DFT results

| crystal | symmetry | system | theory | remark | result | experimental value |
|---|---|---|---|---|---|---|
| SnZnRh | No. 216 | (110) facet, 8.6 Å slab | DFT (r2SCAN) | - | surface energy 1.09 J/m2 | - |
| LiCdPSe4 | I-4 | - | r²SCAN+D3(BJ) | - | volume 26.3 Å³/atom | - |
| CuPd₂Sc₃ | No. 123 | (110) facet, 4.6 Å slab | DFT (r2SCAN) | - | work function 3.39 eV | - |
| VSiSb | No. 129 | (100) facet, 5.3 Å slab | HSE12s | - | spin polarisation near the Fermi level -9.80 %; largest spin moment on one atom 2.307 μB | - |
| CuHgInTe3 | Cm | (010) surface, 6.7 Å film | r²SCAN+D3(BJ)-ATM+SOC | doubtful: it includes the strain energy of another functional's geometry | surface energy 0.38 J/m2 | - |
| ordered HfS₀.₅Te₁.₅ | No. 12 | two-dimensional (2D) nanosheet, N = 2 layers | rVV10 | - | density of states within about 0.2 eV of the Fermi level 0.202 states/eV per atom | - |
| In₂Mg₂Ca₃ | - | slab model of the (001) surface, approximately 10 Å thick, indexed in the ordered unit cell, with Sr on the outermost Ca sites | DFT (r2SCAN) | - | work function 2.33 eV | - |
| CuGeAsS | No. 160 | (112̄0) facet, 5.7 Å slab | DFT (LDA) | doubtful: it includes the strain energy of another functional's geometry | surface energy 0.81 J/m2 | - |
| barium monosilicide (BaSi) | No. 62 | - | DFT (r2SCAN) | doubtful: it includes the strain energy of another functional's geometry | formation energy -0.49 eV/atom | BaSi (Cmcm): formation enthalpy -100 kJ/mol (give or take 0.03, by Knudsen effusion) |
| YSc4 | I4/mmm | (110) surface, 7.0 Å film | rMS-RPBEl | - | density of states within about 0.2 eV of the Fermi level 2.248 states/eV per atom | - |
| In₄Ag₅ | No. 2 | neutral V_In (next to 9 Ag and 3 In), 36-atom simulation cell | r²SCAN+D3(BJ)-ATM | - | density of states within about 0.4 eV of the Fermi level 0.320 states/eV per atom | - |
| SnInAu | No. 186 | neutral V_Au, 24-atom simulation cell | hybrid DFT (HSE06) | - | density of states within about 0.4 eV of the Fermi level 0.367 states/eV per atom | - |
| Nb4NiInC2 | P-6m2 | neutral O interstitial, 32-atom cell, from the pure elements | r²SCAN+rVV10 | - | formation energy -1.50 eV | - |
| D03 YMg₃ | - | neutral V_Mg (next to 8 Mg), 32-site supercell, μ_Y at the Y-rich limit | DFT (LDA) | doubtful: it includes the strain energy of another functional's geometry | formation energy 1.77 eV | - |
| Al₄Ga₂AuLa | No. 123 | Hg_Au, x_Hg = 12.5% | r²SCAN+SOC | doubtful | density of states within about 0.4 eV of the Fermi level 0.277 states/eV per atom | - |
| hafnium(IV) sulfide (HfS₂) | No. 227 | neutral Oᵢ, 24-atom simulation cell | HLE17 | - | theoretical widest gap near the Fermi level 1.301 eV; theoretical gap between filled and empty levels 1.301 eV | undoped HfS2 (P-3m1): band gap 1.96 eV (indirect) |
| NaPSe₃ | No. 12 | - | HSEsol | - | theoretical band gap 2.11 eV | - |
| Pd₃CrTi₄ | No. 123 | (110) facet, 10.3 Å slab | DFT-PBEsol | - | mean distance to the nearest neighbour 2.601 Å; distance between the film's outermost nuclei 8.610 Å; shortest distance between two atoms 2.468 Å | - |
| Hg₂Rb₄O | No. 12 | - | DFT-PBEsol | - | lowest optical phonon at the zone centre (negative if imaginary) 29.40 cm⁻¹ | - |
| Fe₅Cr₄ | No. 139 | - | OFR2 | - | net magnetic moment 1.15 μB/atom | - |
| InAuMgCa | No. 12 | - | r²SCAN+SOC | - | density of states within about 0.2 eV of the Fermi level 0.398 states/eV per atom | - |
| Cr5S8 | C2/m | - | HISS | not the ground state | largest spin moment on one atom 3.035 μB | - |
| CuSbSnS4 | Imma | - | rMS-RPBEl | - | density of states within about 0.4 eV of the Fermi level 0.224 states/eV per atom | - |
| Y3Fe2B2N3 | I4/mmm | - | DFT (r2SCAN) | doubtful: it includes the strain energy of another functional's geometry | formation energy -1.30 eV/atom | - |
| Sc₂SiGeO₇ | No. 74 | - | WC | - | volume 9.6 Å³/atom | - |
| Cr₂As | No. 129 | - | DFT-PBEsol | doubtful | density of states within about 0.2 eV of the Fermi level 0.697 states/eV per atom; spin polarisation near the Fermi level -38.79 %; largest spin moment on one atom 1.357 μB | ordered moment 1.2 μB (for Cr, 77 K, Cr II site) |
| Cu₄Ba₃P₄ | No. 164 | As_P (3-fold site), 1-in-12 replacement | DFT-PBEsol | - | substitution energy 0.13 eV | - |
| Mg4YAg | Pmma | (001) surface, 15.3 Å film | DFT (r2SCAN) | - | density of states within about 0.2 eV of the Fermi level 0.585 states/eV per atom | - |
| Y₆Sb₂As₃Te | No. 2 | Mn_Sb, 1-in-6 replacement | hybrid DFT (HSE06) | - | density of states within about 0.4 eV of the Fermi level 0.266 states/eV per atom; spin polarisation near the Fermi level -5.37 %; net spin moment of the cell 4.01 μB; largest spin moment on one atom 4.321 μB | - |
| CoAgAl5 | Cm | - | DFT (r2SCAN) | - | net magnetic moment 0.12 μB/atom | - |
| orthorhombic AISe | - | (010) facet, 4.3 Å slab | DFT-PBEsol | - | ionization energy 5.54 eV | - |
| Al₃IrY₂ | No. 194 | La_Y, 1-in-12 replacement | r²SCAN+SOC | - | density of states within about 0.4 eV of the Fermi level 0.510 states/eV per atom | - |